SevenNet-l3i5+D3(BJ) (machine-learned potential) gives C$_{2}$Cl$_{4}$N$_{3}$P in Cmcm, #63 an atomic volume of 20 A^3/atom. PBEsol predicts that LaMnPtGe$_{2}$ in I$\bar{4}$m2, #119 has an atomic volume of 19 A^3/atom. HSE06 gives Ba$_{2}$Au$_{2}$Zn in C2/m, #12 an atomic volume of 31 A^3/atom. PBEsol gives BaSn in P63/mmc an atomic volume of 42 A^3/atom. Measurements on BaSn (Cmcm) find a volume of 38.53 Å³/atom (diffraction). PET-OMat-S (machine-learned potential) gives VCu$_{8}$ in I4/mmm, #139 (remark: not the ground state) an atomic volume of 12 A^3/atom. OFR2 gives L10 CoPt in P4/mmm (-2.25% biaxial strain in the (001) plane) an atomic volume of 13 A^3/atom. Measurements on unstrained CoPt (P4/mmm) find a volume of 13.34 Å³/atom (diffraction). r²SCAN+rVV10 predicts that PbSnSe$_{2}$ in Amm2, #38 has an atomic volume of 27 A^3/atom. EAM (force field) predicts that Fe3Ni in P4/mmm has an atomic volume of 12 A^3/atom. r2SCAN gives ZrCrSb in Pnma, #62 (+1.6% [010] uniaxial strain) an atomic volume of 20 A^3/atom. PET-OMat-S (machine-learned potential) predicts that LiCoC$_{4}$O$_{4}$ in P$\bar{4}$3m, #215 (under 8 GPa pressure) has an atomic volume of 15 A^3/atom. PBEsol gives PbGa$_{2}$Se$_{2}$Te$_{2}$ in Cccm, #66 an atomic volume of 29 A^3/atom. PET-OMat-S (machine-learned potential) gives ordered SnS$_{0.2}$Te$_{0.8}$ in R$\bar{3}$m, #166 (under 6 GPa pressure) an atomic volume of 28 A^3/atom.